Calculated properties

| Crystal | Space group | System | Functional | Remark | Result | measured |
|---|---|---|---|---|---|---|
| FeCuC | P-1 | - | r2SCAN | the magnetic order is undecided | largest atom-resolved magnetic moment 2.83 μB; magnetization 0.93 T; magnitude of the spin polarization at the Fermi level 42 %; FM stabilisation energy against the most favourable competing order 0.0 meV per magnetic atom | - |
| CaPb2SnPo2Te2(010) surface | Pmmm | - | r²SCAN+rVV10 | - | specific surface energy 0.36 J m-2 | - |
| MoNi2Cu | Pmmm | - | r2SCAN | - | calculated density 9.65 g/cc; energy above the convex hull of competing phases 41 meV atom⁻¹; cohesive energy 4.70 eV atom⁻¹; density of states at the Fermi level 0.67 per eV per atom | - |
| V3Ni6ZnGa2 | P-3m1 | double counting: fixed, bands: pbesol, kelvin: 600 | PBEsol+DMFT at 600 K with a fixed double counting | - | magnetic-ion contribution to the states at the poorer edge of the DMFT gap (0 if there is no gap or a wide band sets it) 0.00 % | - |
| Cr2OsO6 | P42/mnm | - | r²SCAN+U | - | E_f -1.87 eV atom⁻¹ | - |
| Co3Ni4Cu | R-3m | (01-18) surface | r2SCAN | - | specific surface energy 2.14 J m-2 | - |
| Co19NiAl15 | I4 | - | r2SCAN | the magnetic order is undecided | net spin moment 0.41 Bohr magnetons per atom | - |
| Hf4PtAu2Si(211) surface | Amm2 | - | r2SCAN | - | specific surface energy 1.55 J m-2 | - |
| B3Se | P-3m1 | - | r²SCAN+rVV10 | - | bulk elastic modulus 48 GPa | - |
| FeTe2 | Pa-3 | double counting: fixed, bands: r2scan, kelvin: 600 | r²SCAN+DMFT at 600 K with a fixed double counting | - | magnetic-ion contribution to the states at the poorer edge of the DMFT gap (0 if there is no gap or a wide band sets it) 0.00 % | - |
| Sc2Ir5SnB2 | P4/mbm | (110) surface | r2SCAN | - | vacuum work function 4.45 eV | - |
| HfPdGe | Pnma | - | r2SCAN | - | net spin moment 0.00 Bohr magnetons per atom | - |
| Fe7Al8 | Cmmm | double counting: fixed, bands: pbesol, kelvin: 600 | PBEsol+DMFT at 600 K with a fixed double counting, paramagnetic | - | PM-state E_gap (DMFT) 0.0 eV; correlation-induced mass enhancement calculated with DMFT 2.19; linear specific-heat coefficient γ (DMFT, per f.u.) 120.5 mJ/(mol K²); maximum persistent local magnetic moment along one axis in the paramagnetic state (DMFT) 1.00 μB; largest DMFT instantaneous on-site magnetic moment (z component) 1.92 μB | - |
| Ag2ZnPtS4 | P1 | - | r²SCAN+rVV10 | - | mean atomic volume 20.6 Å³/atom | - |
| Mn2IrPd3Zn3 | P-1 | - | r2SCAN | - | computed Eg 0.00 eV | - |
| SrAgAl | Cmcm | - | r2SCAN | - | calculated density 5.00 g/cc; energy above the convex hull of competing phases 48 meV atom⁻¹; cohesive energy 3.00 eV atom⁻¹; density of states at the Fermi level 0.50 per eV per atom | - |
| TmFePt6 | P4/mmm | (111) surface | r2SCAN | - | vacuum work function 4.49 eV | - |
| phosphoryl nitride | Cmcm | - | r2SCAN | - | E_f -1.04 eV atom⁻¹ | PON (alloy, I-42d): formation enthalpy = -371.7 kJ/mol, or -1.284 eV/atom (298 K, high-temperature solution calorimetry in sodium molybdate melt) |
| Au2ScCrS4 | C2/c | - | r2SCAN | - | E_f -1.05 eV atom⁻¹ | - |
| Ta3Ni2Ga | P2/m | - | r2SCAN | the magnetic order is undecided | largest atom-resolved magnetic moment 0.29 μB; magnetization 0.03 T; magnitude of the spin polarization at the Fermi level 1 % | - |
| ordered Ga0.5Al0.5Te0.5S0.5 | P63mc | - | r²SCAN+rVV10 | - | E_f -0.64 eV atom⁻¹ | - |
| orthorhombic stannous sulfide | Pnma | - | r²SCAN+rVV10 | - | calculated density 5.10 g/cc; energy above the convex hull of competing phases -87 meV atom⁻¹; cohesive energy 3.79 eV atom⁻¹ | density = 5.08 g/cm³ (288 to 298 K), cohesive energy = 682 kJ/mol, or 3.53 eV per atom (heats of formation) |
| MgTi3O6 | Ia-3 | - | r2SCAN | the magnetic order is undecided | FM stabilisation energy against the most favourable competing order 1.4 meV per magnetic atom | - |
| pyrite-type ruthenia(111) surface | - | - | r2SCAN | - | specific surface energy 1.46 J m-2 | - |
| O1-cobalt(IV) oxide | - | - | r²SCAN+U | - | calculated density 4.80 g/cc; energy above the convex hull of competing phases 188 meV atom⁻¹ | - |
| Co3Ga2 | R-3m | - | r²SCAN+rVV10 | - | calculated density 9.13 g/cc; energy above the convex hull of competing phases 18 meV atom⁻¹; cohesive energy 4.36 eV atom⁻¹; density of states at the Fermi level 0.37 per eV per atom | - |
| Sc4BN5 | P21 | - | r2SCAN | - | calculated density 4.04 g/cc; cohesive energy 6.54 eV atom⁻¹ | - |
| GeTc2O6(0001) surface | P-31m | - | r2SCAN | - | specific surface energy 1.27 J m-2 | - |
| MnTc3O8(11-1) surface | C2/m | - | r2SCAN | - | specific surface energy 1.55 J m-2 | - |
| YSiB2O5N | P-1 | - | r2SCAN | - | E_f -2.63 eV atom⁻¹ | - |
| PdPt9 | P4/m | - | r2SCAN | - | mean atomic volume 15.2 Å³/atom | - |
| KTiCd5 | P21/m | - | r2SCAN | - | computed Eg 0.00 eV | - |